Computed values

KLa2V3O9 (space group C2/m) (double counting: fixed, kelvin: 600) was studied in PBEsol+DMFT at 600 K with a fixed double counting, where its magnetic-ion share of the DMFT DOS at the gap edge where that share is smaller (0 if gapless or if a wide band sets the gap) equals 0.0 %.

Ce3Pt2 (space group R-3) was studied in DFT-r2SCAN, where its ΔE_f equals -0.97 eV/atom.

β-ClNZr was studied in G0W0 with the Bethe-Salpeter equation (from r²SCAN), where its lowest G₀W₀-BSE excitation energy at Q = 0 equals 2.86 eV and its calculated binding energy of the exciton associated with the optical gap equals 0.42 eV.

SSc (space group P63/mmc) was studied in DFT-r2SCAN, where its ΔE_f equals -2.06 eV/atom. Experiment gives SSc (Fm-3m) a formation enthalpy of -413 kJ/mol (powder, 298 K, mass-loss Knudsen effusion).

Within DFT-HSE06, BrCu-IV (space group P4/nmm) is found to have a calculated band gap of 2.52 eV. When BrCu (γ, F-43m) is measured, the band gap is 2.91 eV (298 K, direct).

HTiV2 (space group P4/nmm) was studied in DFT-r2SCAN, where its atomic volume equals 11.7 Å³/atom.

Within DFT-HSE06, Cs2MoO4 (space group Fd-3m) is found to have a calculated band gap of 5.15 eV.

CaCu2S2 (space group P-3m1) was studied in DFT-HSE06, where its calculated smallest valence-to-conduction band separation at the same k-point equals 1.49 eV, its calculated density equals 4.34 g/cm3 and its ΔE vs. competing phases equals 22 meV per atom.

Within PBE0, BaC2O4 (space group I4/mcm) is found to have a calculated band gap of 5.92 eV.

Within DFT-r2SCAN, HoPt4Sb (space group F-43m) (remark: 4f moments left out) is found to have a magnetic moment of 0.00 μ_B/atom.

Cr4CuMn3O12 (space group Imm2) was studied in DFT-r2SCAN, where its calculated density equals 5.34 g/cm3, its ΔE vs. competing phases equals 110 meV per atom, its cohesion energy equals 5.10 eV/atom and its total DOS at the Fermi energy equals 0.41 per eV per atom.

Within DFT-HSE06, Ba2O2Pt (space group I4/m) (NM calculation) is found to have a calculated band gap of 0.00 eV.